ordered Hf₀.₂₅Ti₀.₂₅Zr₀.₅O₂ (space group I4̄2m), (001) in-plane biaxial strain of +1.5% by PET-OMat-S (machine-learned potential) => cell volume per atom 11 Å3/atom
ordered In₀.₇₅Ga₀.₂₅As₀.₅Sb₀.₅ (space group Cm), (010) in-plane biaxial strain of -1.2% by DFT (PBEsol) => cell volume per atom 29 Å3/atom
YSc₂N₃ (space group Immm), under 2 GPa pressure by DFT (PBE) => cell volume per atom 12 Å3/atom
B2 MgAg by DFT (PBE) => cell volume per atom 19 Å3/atom; vs experiment: volume = 17.64 Å³/atom (diffraction)
SiSn (space group I-4m2) by DFT (PBE) => cell volume per atom 22 Å3/atom
ZrHf₂NbN₄ (space group Cmmm) by DFT (PBEsol) => cell volume per atom 11 Å3/atom
TaMo₃S₆Se₂ (space group Pm), (001) in-plane biaxial strain of -1% by PBE+D3(BJ) => cell volume per atom 18 Å3/atom
PtPdSi₂ (space group Pmn2₁), uniaxial [100] strain of -1.2% by revPBE => cell volume per atom 15 Å3/atom
InAlAsBi (space group Pmm2) by DFT (PBE) => cell volume per atom 31 Å3/atom
EuZn₂As₂ (space group P3̄m1) by MACE-MPA-0 (machine-learned potential) => cell volume per atom 22 Å3/atom
Ga2TeS (space group P4/mmm), at 2 GPa by DFT (PBEsol) => cell volume per atom 21 Å3/atom
InSb-I by PET-OMat-S (machine-learned potential) => cell volume per atom 36 Å3/atom; vs experiment: volume = 33.85 Å³/atom (diffraction)
MgGeAs₂ (space group I4̄2d) by PET-OMAD-S (machine-learned potential) => cell volume per atom 25 Å3/atom
Mo₂Co₃Ni₃ (space group P4mm) by DFT (PBE) => cell volume per atom 12 Å3/atom
rock-salt PbTe by r2SCAN meta-GGA => cell volume per atom 35 Å3/atom; vs experiment: volume = 33.61 Å³/atom (298 K, diffraction)
HfNb₂N₃ (space group I4/mmm), uniaxial [001] strain of -2% by PET-MAD-S 1.6 (machine-learned potential) => cell volume per atom 11 Å3/atom
CrFeHgZn (space group P4mm) by DFT (PBEsol) (remark: not the ground state) => cell volume per atom 15 Å3/atom
HfW₃N₄ (space group Cmmm) by SevenNet-0 (machine-learned potential) => cell volume per atom 11 Å3/atom
NdPd₂As₂ (space group I4/mmm) by SevenNet-l3i5 (machine-learned potential) => cell volume per atom 20 Å3/atom
ordered Hf₀.₅Ti₀.₅Si₀.₅Ge₀.₅ (space group Pm), (001) in-plane biaxial strain of -1% by r2SCAN meta-GGA => cell volume per atom 16 Å3/atom
Lu₂GaP₃ (space group P6̄m2) by PET-OMat-S (machine-learned potential) => cell volume per atom 20 Å3/atom
NbMoN₂ (space group P3̄m1), (0001) in-plane biaxial strain of -1.5% by DFT (PBEsol) => cell volume per atom 10 Å3/atom
Sn3C (space group P3m1) by PET-OMat-S (machine-learned potential) => cell volume per atom 24 Å3/atom
AgI (space group F-43m), +3% biaxial strain in the (001) plane by DFT (PBE) => cell volume per atom 37 Å3/atom; vs experiment: unstrained AgI (F-43m): volume = 34.31 Å³/atom (diffraction)